Computed values

* silver aluminium selenide (AgAlSe₂) [P3m1], +0.5% uniaxial strain along [1-100]: r²SCAN volume per atom 21.4 Å^3/atom; vs experiment: unstrained AgAlSe2 (I-42d): volume = 23.83 Å³/atom (diffraction)
* cesium sodium zinc fluoride (Cs₂NaZnF₆) [Fm3̄m], at 4 GPa: vdW-DF-C09 volume per atom 14.8 Å^3/atom
* strontium orthogermanate (Sr₂GeO₄) [I4/mmm], +2% biaxial strain in the (001) plane: PET-MAD-S 1.6 (machine-learned potential) volume per atom 13.3 Å^3/atom
* Ti-Zn-Ir compound TiZn₂Ir [P4/mmm]: PET-OMAD-S (machine-learned potential) volume per atom 14.1 Å^3/atom